| compound | space group | case | theory | result | experiment |
|---|---|---|---|---|---|
| Rb3Sb2Br9 | #164 | - | r2SCAN+rVV10 | mass per unit volume 4.07 g/cm^3; decomposition energy ΔEd (compound minus competing phases) 14 meV atom⁻¹; cohesive energy (E_coh) 2.80 eV atom⁻¹ | - |
| RbCl5 | #42 | - | G₀W₀@r2SCAN (with r2SCAN's spin-orbit coupling added) | calculated direct bandgap Eg,dir (G0W0 with SOC) 3.69 eV; calculated direct QP gap minus fundamental QP gap (G_0W_0, SOC included) 0.04 eV | - |
| BaHg | #221 | - | GGA-PBEsol | logarithmic average phonon frequency ω_log 6.1 meV; London penetration depth λL in the clean limit 47 nm; clean-limit coherence length 2278 nm; twice the first moment of the Eliashberg function α²F(ω) 23 meV² | - |
| Ti2CuH2 | #139 | - | r²SCAN | maximum local moment m_max 0.18 μ_B; saturation magnetisation μ_0M_s 0.00 T; absolute DOS spin polarization at EF 0.0 %; min(E_non-FM) − EFM -14 meV per magnetic atom | - |
| NaCaP | P-62m | - | r2SCAN+rVV10 | V/N 24 Å^3/atom | - |
| TlOBr | #166 | - | r2SCAN+rVV10 | net magnetic moment μ 0.0 Bohr magnetons per atom | - |
| CaAgVO4 | #63 | - | r²SCAN | mass per unit volume 4.48 g/cm^3; decomposition energy ΔEd (compound minus competing phases) -11 meV atom⁻¹; cohesive energy (E_coh) 5.41 eV atom⁻¹ | - |
| KMn2PSe | I4mm | - | r2SCAN+rVV10 | mass per unit volume 3.81 g/cm^3; decomposition energy ΔEd (compound minus competing phases) 30 meV atom⁻¹; cohesive energy (E_coh) 3.73 eV atom⁻¹ | - |
| Pt2AgIn | #139 | - | r²SCAN | minimum over directions of the r2SCAN phonon-limited resistivity ρ at 300 K 2.88 micro-ohm cm; ratio of the largest to the smallest principal resistivity calculated with r2SCAN 1.73; ρph(77 K) from Ziman's formula with r2SCAN 0.83 micro-ohm cm; temperature coefficient of the phonon-limited resistivity at 300 K in r2SCAN 0.345 % per K; r2SCAN Drude scattering time τ at 300 K 24.5 fs; intraband plasma energy at the r2SCAN level 7.06 eV | - |
| Ca2Sn | #62 | - | HSE | calculated minimum vertical gap between the valence and conduction bands 0.27 eV | band gap = 0.9 eV (298 K) |
| RhTeBr | #12 | - | r2SCAN+rVV10 | average electron effective mass 0.45 m₀ | - |
| Ba2RhPaO6 | #225 | - | HSE | calculated minimum vertical gap between the valence and conduction bands 3.86 eV | - |
| RaAl2S4 | #97 | temperature: 300 | Boltzmann equation in r2SCAN | orientation-averaged phonon thermal conductivity at 300 K from r²SCAN Boltzmann transport calculations 4.57 W/mK; lattice thermal conductivity along the least conductive direction at 300 K (r2SCAN) 1.94 W/mK; κL,max/κL,min (r2SCAN, 300 K) 5.1; average frequency-normalised phonon broadening at 300 K at the r2SCAN level 1.8 %; off-diagonal share of the lattice thermal conductivity at 300 K from r2SCAN Boltzmann transport 2 % | - |
| AgAuCd2 | #225 | - | r²SCAN | mass per unit volume 11.75 g/cm^3; decomposition energy ΔEd (compound minus competing phases) 1 meV atom⁻¹; cohesive energy (E_coh) 2.27 eV atom⁻¹; DOS at EF 0.24 per eV per atom | - |
| BaLaIn2 | #123 | - | r²SCAN | mass per unit volume 6.04 g/cm^3; decomposition energy ΔEd (compound minus competing phases) 26 meV atom⁻¹; cohesive energy (E_coh) 3.28 eV atom⁻¹; DOS at EF 0.54 per eV per atom | - |
| Ti3MoC4 | #139 | - | GGA-PBE | net magnetic moment μ 0.0 Bohr magnetons per atom | - |
| SrMg2As2 | #164 | - | HSE | calculated minimum vertical gap between the valence and conduction bands 2.39 eV | - |
| RaPoO3 | R3c | - | r2SCAN, averaged at 300 K | average effective mass of holes 0.60 m₀ | - |
| K2Sc2As2O7 | #164 | - | r2SCAN+rVV10 | V/N 19 Å^3/atom | - |
| Li2IrPt | #187 | - | r2SCAN+rVV10 | plasma frequency maximized over polarization directions 8.45 eV; plasma frequency anisotropy (ωp,max − ωp,min) 7.43 eV | - |
| HgWO4 | #15 | - | r2SCAN+rVV10 | calculated energy band gap 2.6 eV | - |
| LuI2Br | #12 | - | HSE06 with spin-orbit coupling | HSE06 band-gap energy (SOC included) 3.71 eV; valence-band-edge spin splitting calculated with HSE06 0.000 meV; Rashba parameter at the valence band maximum (HSE06) 0.00 eV Å; CBM spin splitting (HSE06) 0.000 meV; HSE06 Rashba coefficient αR at the CBM 0.00 eV Å; HSE06 VBM valley splitting 0.000 meV | - |
| Na4Al3Si3O12I | P-43n | - | r²SCAN | V/N 16 Å^3/atom | volume = 16.02 Å³/atom (293 K, diffraction) |
| NaAlO2 | I-42d | - | r²SCAN | V/N 12 Å^3/atom | - |